DFT-r2SCAN gives Nb13Pt3 in Fm-3 a volume per atom of 18 A^3/atom. DFT-PBEsol gives Rh2H in P-4m2 a volume per atom of 10 A^3/atom. DFT-PBEsol gives Cu2BaAs2 in I4/mmm a volume per atom of 20 A^3/atom. DFT (LDA) gives AgBrCl in P-1 a volume per atom of 24 A^3/atom. DFT-r2SCAN gives La2LiSbO6 in R-3 a volume per atom of 13 A^3/atom. Measurements on La2LiSbO6 (P21/c) find a volume of 12.81 Å³/atom (diffraction). r2SCAN+rVV10 gives Tl6Sr7Br2 in Fm-3m a volume per atom of 35 A^3/atom. DFT-r2SCAN predicts that Be2CaP2 in P-3m1 has a volume per atom of 16 A^3/atom. DFT-r2SCAN gives Th3P4-type Pa3As4 a volume per atom of 23 A^3/atom. r2SCAN+rVV10 gives Sn6SiO8 in F-43m a volume per atom of 18 A^3/atom. As measured, Sn6SiO8 (P63mc) has a volume of 18.77 Å³/atom (diffraction). r2SCAN+rVV10 gives Al2TeS4 in I4/m a volume per atom of 23 A^3/atom. HSE06+D3 predicts that GaNH2F2 in Amm2 has a volume per atom of 10 A^3/atom. DFT-r2SCAN gives LaNiGe3 in I4mm a volume per atom of 19 A^3/atom. DFT-PBE predicts that alpha-MnAs in P63/mmc has a volume per atom of 16 A^3/atom. As measured, MnAs (Pnma) has a volume of 16.73 Å³/atom (diffraction). rev-vdW-DF2 gives OsSr2N3 in Immm a volume per atom of 16 A^3/atom. DFT-r2SCAN gives LaN in Cmcm a volume per atom of 20 A^3/atom. As measured, LaN (Fm-3m) has a volume of 18.50 Å³/atom (diffraction). DFT-r2SCAN predicts that B2 TlSm has a volume per atom of 28 A^3/atom. When TlSm (Pm-3m) is measured, the volume is 28.09 Å³/atom (diffraction). DFT-r2SCAN predicts that TlSeH in Pbcm has a volume per atom of 25 A^3/atom. DFT-r2SCAN gives InRb2BrCl2 in Immm a volume per atom of 36 A^3/atom. PBE0 gives ordered Cs0.2Na0.2Li0.6Cl in Pm a volume per atom of 25 A^3/atom. r2SCAN+rVV10 gives BeTlLiCl6 in P1 a volume per atom of 23 A^3/atom. r2SCAN+rVV10 gives In4CaI2Br4 in P4/mnc a volume per atom of 33 A^3/atom. DFT-PBE gives MgPt4Al4 in I4/mmm a volume per atom of 15 A^3/atom. DFT-r2SCAN predicts that Ga3PdCa in Cmcm has a volume per atom of 19 A^3/atom. DFT-r2SCAN gives ThNa2F6 in Immm a volume per atom of 14 A^3/atom. DFT-r2SCAN predicts that AlB2-type LuB2 has a volume per atom of 11 A^3/atom. When it is measured, the volume is 11.26 Å³/atom (diffraction). DFT-HSE06 predicts that β-Ga2Se3 in Cc has a volume per atom of 25 A^3/atom. In the lab, Ga2Se3 (Cc) shows a volume of 24.56 Å³/atom (diffraction). DFT-HSE06 gives NbRbSe2 in P6_3/mmc a volume per atom of 24 A^3/atom. r2SCAN+rVV10 gives ThCsTe4 in Cmcm a volume per atom of 41 A^3/atom. r2SCAN+D4 predicts that LiCH3S in P21/m has a volume per atom of 13 A^3/atom. r2SCAN+rVV10 gives CuCaSbF in P4/nmm a volume per atom of 18 A^3/atom. DFT-r2SCAN predicts that HfScON in P4/mmm has a volume per atom of 11 A^3/atom. r2SCAN+rVV10 predicts that Cs2Te2 in Pbam has a volume per atom of 44 A^3/atom.